GaMgRh in I4mm by r²SCAN (remark: metallic, and in good metals electrons carry most of the heat) => ratio of bulk modulus to shear modulus 1.91, longitudinal sound velocity 4.90 km/s, shear-wave speed cs 2.72 km/s, average elastic wave velocity vm 3.03 km/s, Debye temperature 363 K, glass limit of κ_lat 0.93 W/m-K
AgAuBaGeS4 in C2 by r2SCAN+rVV10 => ratio of bulk modulus to shear modulus 2.70, longitudinal sound velocity 3.34 km/s, shear-wave speed cs 1.66 km/s, average elastic wave velocity vm 1.87 km/s, Debye temperature 193 K, glass limit of κ_lat 0.45 W/m-K
FeNiY2 in Amm2 by r²SCAN (remark: metallic, and in good metals electrons carry most of the heat) => ratio of bulk modulus to shear modulus 2.37, longitudinal sound velocity 4.36 km/s, shear-wave speed cs 2.27 km/s, average elastic wave velocity vm 2.54 km/s, Debye temperature 272 K, glass limit of κ_lat 0.64 W/m-K
Br8Fe7O18Sb10 in P-1 by r2SCAN+U+rVV10 => ratio of bulk modulus to shear modulus 2.25, longitudinal sound velocity 3.13 km/s, shear-wave speed cs 1.65 km/s, average elastic wave velocity vm 1.85 km/s, Debye temperature 207 K, glass limit of κ_lat 0.51 W/m-K
BiInLaSn in Pmmm by r2SCAN+rVV10 (remark: metallic, and in good metals electrons carry most of the heat) => ratio of bulk modulus to shear modulus 2.12, longitudinal sound velocity 3.32 km/s, shear-wave speed cs 1.79 km/s, average elastic wave velocity vm 2.00 km/s, Debye temperature 195 K, glass limit of κ_lat 0.41 W/m-K
BaSn5 in Immm by r²SCAN (remark: metallic, and in good metals electrons carry most of the heat) => ratio of bulk modulus to shear modulus 1.87, longitudinal sound velocity 3.30 km/s, shear-wave speed cs 1.85 km/s, average elastic wave velocity vm 2.05 km/s, Debye temperature 195 K, glass limit of κ_lat 0.39 W/m-K [lab value: BaSn5 (hexagonal, AlB2-derived variant, P6/mmm): Debye temperature = 182.5 K (single crystal, calorimetric, relaxation heat capacity)]
NaCa2Al4(CO3)4(OH)8Cl in P4/nmm by r2SCAN+rVV10 => ratio of bulk modulus to shear modulus 2.14, longitudinal sound velocity 7.06 km/s, shear-wave speed cs 3.79 km/s, average elastic wave velocity vm 4.23 km/s, Debye temperature 582 K, glass limit of κ_lat 1.7 W/m-K
BCo4Ho in P6/mmm by r²SCAN (remark: metallic, and in good metals electrons carry most of the heat) => ratio of bulk modulus to shear modulus 2.19, longitudinal sound velocity 5.41 km/s, shear-wave speed cs 2.88 km/s, average elastic wave velocity vm 3.22 km/s, Debye temperature 417 K, glass limit of κ_lat 1.2 W/m-K